Simulation summary

RuPd5 (C2/m, No. 12), -0.8% uniaxial strain along [100]; SOGGA; theoretical band gap E_g: 0.0 eV
HfO2 (P3121); AM05+U; mean atomic volume: 24 Å^3/atom [measured: HfO2 (P21/c): volume 11.53 Å³/atom (diffraction)]
ordered Hg0.5Zn0.5Se (P6_3mc, No. 186); PET-OMat-S (machine-learned potential); mean atomic volume: 27 Å^3/atom
UFeAl (P-62m); LDA; D(E) averaged from about 0.2 eV below to about 0.2 eV above E_F: 1.838 states/eV per atom; maximum atom-resolved spin moment: 0.000 Bohr magnetons
Pt3Tl2SeS (R3m); LDA; theoretical band gap E_g: 0.0 eV
Be4HgTe5 (I-4m2, No. 119); HSE06; theoretical band gap E_g: 1.9 eV
PbLiSeF (P4/nmm, No. 129); HSE06; theoretical smallest direct gap: 2.207 eV; harmonic mean of the directional hole effective masses: 0.749 m₀
Na3LaAs2 (P-3m1, No. 164); PBEsol; harmonic mean of the directional hole effective masses: 0.654 m₀; VRH shear modulus G: 27.39 GPa; VRH-averaged elastic modulus E: 67.16 GPa; elastic tensor component C11: 89.98 GPa; elastic tensor component C12: 27.37 GPa
Zr4RhCo3 (P4/mmm, No. 123); r²SCAN; mean atomic volume: 16 Å^3/atom
Au4MnS4 (I-42m, No. 121); r²SCAN; mean atomic volume: 21 Å^3/atom
Pd5AgP (P4/mmm); r²SCAN; heat of formation: -0.3 eV per atom
La2Pd2Au3 (C2/m), -1.5% biaxial strain in the (010) plane; PET-OMAD-S (machine-learned potential); mean atomic volume: 21 Å^3/atom
NbCu2 (I4/mmm, No. 139), on the lattice of MoCu2; r²SCAN; elastic tensor component C13: 181.8 GPa; elastic tensor component C33: 277.1 GPa; elastic tensor component C44: 125.6 GPa; ν_H: 0.359; polycrystalline longitudinal sound velocity: 5.732 km s⁻¹; shear sound speed (polycrystalline): 2.691 km s⁻¹
Al6N5As (R3), +1% biaxial strain in the (0001) plane, other dimensions held; HSE06; nearest-neighbor distance averaged over all atoms: 1.954 Å; minimum first-shell coordination distance d_min of As: 2.291 Å; distance from arsenic to the furthest atom in its first coordination sphere: 2.305 Å
MgNbCo2 (Fm-3m, No. 225); PBEsol; D(E) averaged from about 0.2 eV below to about 0.2 eV above E_F: 0.633 states/eV per atom; mean magnitude of the group velocity on the Fermi surface: 2.857 10⁵ m/s; spin polarisation near the Fermi level: 58.28 %; VRH shear modulus G: 76.32 GPa; VRH-averaged elastic modulus E: 199.5 GPa; elastic tensor component C11: 252.7 GPa
Na2AgTlF6 (R3, No. 146), at 7.5 GPa; LDA; theoretical band gap E_g: 0.8 eV
KNaNb2O6 (Pmm2); AM05 (remark: doubtful); harmonic mean of the directional hole effective masses: 1.573 m₀
D024 TiPt3 (P63/mmc), +0.5% biaxial strain in the (10-10) plane; r²SCAN; mean atomic volume: 15 Å^3/atom [measured: unstrained TiPt3 (P-3m1): volume 14.61 Å³/atom (diffraction)]
MgPbSnTe3 (P3m1), -3% uniaxial strain along [0001]; PBEsol; mean atomic volume: 30 Å^3/atom
Rh3Ir (P6_3/mmc, No. 194); PBEsol; ρ: 15.20 g cm⁻³; nearest-neighbor distance averaged over all atoms: 2.673 Å; a: 5.390 Å; lattice parameter c: 4.349 Å; average Ir-site bond length (12 nearest neighbors): 2.684 Å
LiN3 (lithium azide) (R-3m, No. 166); rSCAN (remark: doubtful: it includes the strain energy of another functional's geometry); heat of formation: -0.2 eV per atom [measured: LiN3 (C2/m): formation enthalpy 10.8 kJ/mol, or 0.028 eV/atom (298 K)]
PdGe (palladium monogermanide) (F-43m, No. 216); LAK (remark: doubtful: it includes the strain energy of another functional's geometry); heat of formation: 0.1 eV per atom
Ni2Au (P-3m1, No. 164), on the lattice of Rh2Au; PBEsol (remark: doubtful); magnetic moment per atom: 0.4 μ_B/atom
Hf2FeN (R3m, No. 160); MACE-MPA-0 (machine-learned potential); elastic tensor component C44: 55.32 GPa; ν_H: 0.289; polycrystalline longitudinal sound velocity: 4.102 km s⁻¹; shear sound speed (polycrystalline): 2.233 km s⁻¹; θ_D from elastic constants: 306.6 K
Fe3CoPtNi7 (Pmmm, No. 47), -1% biaxial strain in the (001) plane; HSE06; mean atomic volume: 12 Å^3/atom
Pt3S5Se (R3, No. 146); rev-vdW-DF2; heat of formation: -0.5 eV per atom
ZrNb2WC4 (C2/m, No. 12); r²SCAN+D3(BJ)+SOC; theoretical band gap E_g: 0.0 eV
ScFeSi (Pnma); OFR2; D(E) averaged from about 0.4 eV below to about 0.4 eV above E_F: 0.996 states/eV per atom
BaSr4La4 (I4/mmm, No. 139); WC; D(E) averaged from about 0.2 eV below to about 0.2 eV above E_F: 1.558 states/eV per atom
TaPtSi (Pnma); r²SCAN; heat of formation: -0.7 eV per atom
Fe5Co6Ga (Cmmm, No. 65), +1.5% shear strain between [001] and [010]; r²SCAN; magnetic moment per atom: 2.1 μ_B/atom
KAgCl3 (R-3c); r²SCAN; theoretical band gap E_g: 0.0 eV